Sc2SiGeO7 [Cm] (-0.75% biaxial strain in the (001) plane) was studied in rigid-ion Morse (force field), where its cell volume per atom equals 12 Å^3/atom. Within hybrid DFT (HSE06), CsRbSe [F-43m] is found to have a cell volume per atom of 47 Å^3/atom. MgCdSTe [P3m1] (+0.5% uniaxial strain along [0001]) was studied in DFT-PBEsol, where its cell volume per atom equals 29 Å^3/atom. In experiments on ZrIr (Pm-3m), the volume is 18.26 Å³/atom (diffraction). orthorhombic ZrIr [Cmcm, no. 63] was studied in PET-OMat-S (machine-learned potential), where its cell volume per atom equals 18 Å^3/atom. In the lab, Cu2ZnSiS4 (Pmn21) shows a volume of 18.26 Å³/atom (296 K, diffraction). Within DFT (LDA), monoclinic copper zinc silicon sulfide [Pc, no. 7] is found to have a cell volume per atom of 17 Å^3/atom. Within GFN1-xTB (tight binding), In4NP3 [P-4m2] is found to have a cell volume per atom of 24 Å^3/atom. CaO3 [Aea2] (+1.5% biaxial strain in the (001) plane) was studied in DFT (LDA), where its cell volume per atom equals 11 Å^3/atom. Within MACE-MPA-0 (machine-learned potential), trigonal MgCdZnO3 [P-3m1, no. 164] ([0001] axis strained uniaxially by -1%) is found to have a cell volume per atom of 11 Å^3/atom. Within DFT-PBEsol, tetragonal Mg3PdZn2 [P4/mmm, no. 123] is found to have a cell volume per atom of 17 Å^3/atom. Within optB86b-vdW, trigonal BaLaPd2P2 [P-3m1, no. 164] (at a pressure of 1.5 GPa) is found to have a cell volume per atom of 22 Å^3/atom. Within PET-MAD-S 1.6 (machine-learned potential), orthorhombic Cd3HgSeTe3 [Amm2, no. 38] is found to have a cell volume per atom of 28 Å^3/atom. Within SevenNet-l3i5 (machine-learned potential), cubic LiZrRhSn [F-43m, no. 216] (-2.25% biaxial strain parallel to (001)) is found to have a cell volume per atom of 17 Å^3/atom. Within LAK, tetragonal CaRh2GaSi [I4mm, no. 107] is found to have a cell volume per atom of 18 Å^3/atom. monoclinic ruthenium monosilicide [C2/m, no. 12] was studied in hybrid DFT (HSE06), where its cell volume per atom equals 14 Å^3/atom. Within DFT (r2SCAN), SrCa2Ga [P4mm] is found to have a cell volume per atom of 36 Å^3/atom. In the lab, HgS (F-43m) shows a volume of 25.05 Å³/atom (diffraction). Within PBEsol+D3(BJ), tetragonal mercury sulfide [P4_2/mnm, no. 136] is found to have a cell volume per atom of 27 Å^3/atom. vanadium aluminum carbide MAX phase [P6_3/mmc, no. 194] was studied in DFT-PBEsol, where its cell volume per atom equals 12 Å^3/atom. double perovskite strontium aluminum tantalate [Fm-3m, no. 225] was studied in MS2, where its cell volume per atom equals 12 Å^3/atom. hexagonal Ni3Ge [P6_3/mmc, no. 194] ([1-100] axis strained uniaxially by -2.4%) was studied in DFT-PBEsol, where its cell volume per atom equals 11 Å^3/atom. Within r2SCAN+SOC, tetragonal Nb3Zn2 [I4/mmm, no. 139] is found to have a cell volume per atom of 17 Å^3/atom. LaZn4In [Cmmm] was studied in r2SCAN+SOC, where its cell volume per atom equals 19 Å^3/atom. Within r2SCAN+D3(BJ), monoclinic Te2SbAsI2 [Pm, no. 6] is found to have a cell volume per atom of 35 Å^3/atom. Experiment gives Sn (I41/amd) a volume of 27.06 Å³/atom (298 K, diffraction). Within vdW-DF2, hexagonal diamond Sn [P63/mmc] is found to have a cell volume per atom of 40 Å^3/atom. Within r2SCAN+SOC, orthorhombic NbPt [Amm2, no. 38] ([001] axis strained uniaxially by +1%) is found to have a cell volume per atom of 17 Å^3/atom.